First-principles data

barium gallium fluoride (BaGaF5) (C2/c, No. 15) by DFT (LDA) (remark: doubtful: it includes the strain energy of another functional's geometry) → enthalpy of formation -3.45 eV/atom
Cu3Ga3S2O4 (P-1, No. 2) by DFT-r2SCAN (remark: doubtful: it includes the strain energy of another functional's geometry) → enthalpy of formation -1.10 eV/atom
intermetallic LaY2Fe9 (R-3m, No. 166) by MACE-MPA-0 (machine-learned potential) → enthalpy of formation -0.02 eV/atom
In2GaAs2Sb (I-4m2, No. 119) by DFT-PBEsol → enthalpy of formation -0.14 eV/atom
AgAuSn8 (P2/c) by rMS-RPBEl (remark: doubtful: it includes the strain energy of another functional's geometry) → enthalpy of formation -0.06 eV/atom
intermetallic Ca3ZnAl3Sn2 (P-62m, No. 189) by DFT-PBEsol → enthalpy of formation -0.44 eV/atom
cesium magnesium chloride (Cs2MgCl4) (I4/mmm, No. 139) by DFT-PBEsol → enthalpy of formation -2.03 eV/atom
Sr2Ag2ZrSe2S3 (C2/m, No. 12) by BLYP (remark: doubtful: it includes the strain energy of another functional's geometry) → enthalpy of formation -1.40 eV/atom
Mg2TiSiN4 (Pmn21) by DFT-HSE06 → enthalpy of formation -1.31 eV/atom
LiAl2In3S4Se4 (P-4, No. 81) by MS2 (remark: doubtful: it includes the strain energy of another functional's geometry) → enthalpy of formation -0.88 eV/atom
Bi2AsSe (R-3m, No. 166) by DFT-r2SCAN → enthalpy of formation -0.08 eV/atom
beta-sodium disulfide by DFT-PBEsol → enthalpy of formation -0.84 eV/atom [experiment: formation enthalpy = -398 kJ/mol for Na2S2 (powder, 298.15 K, experimental value quoted from the National Bureau of Standards tables)]